Simulation summary

When TaNbBi2 in Imm2 is calculated with PBEsol (remark: without LO-TO splitting), the top zone-centre optical mode is 215 1/cm.

When lanthanum yttriate (LaYO3) in P3m1 (-1.5% (10-10) biaxial strain) is calculated with SevenNet-l3i5+D3(BJ) (machine-learned potential), the volume is 14.8 Å3/atom.

We ran PBE on FePdAgIn in F-43m and found that its volume is 16.7 Å3/atom.

When Pt2Cu3 in R-3m is calculated with MEAM (force field), the incompressibility is 190 GPa.

When a sheet of GeSb2Se4 (+2% biaxial strain in its plane) is calculated with LDA, the elastic strain energy is 6.022 meV atom⁻¹ and the mean in-plane 2D stress (positive = tensile) is 2.391 N/m.

When wurtzite gallium mononitride in P6_3mc (uniaxially strained by +1% along [11-20]) is calculated with vdW-DF-cx (remark: without LO-TO splitting), the top zone-centre optical mode is 658 1/cm. In the lab, unstrained GaN (P63mc) shows a highest zone-centre phonon of 692 cm⁻¹ (300 K, inelastic x-ray scattering).

We ran rSCAN on HfTaC2 in P4/mmm (remark: doubtful: it includes the strain energy of another functional's geometry) and found that its heat of formation is -0.97 eV atom⁻¹.

When stishovite (SiO2) in P42/mnm is calculated with r2SCAN (remark: without LO-TO splitting), the top zone-centre optical mode is 957 1/cm. Experimentally, it has a highest zone-centre phonon of 967 cm⁻¹ (rutile (stishovite), Raman scattering).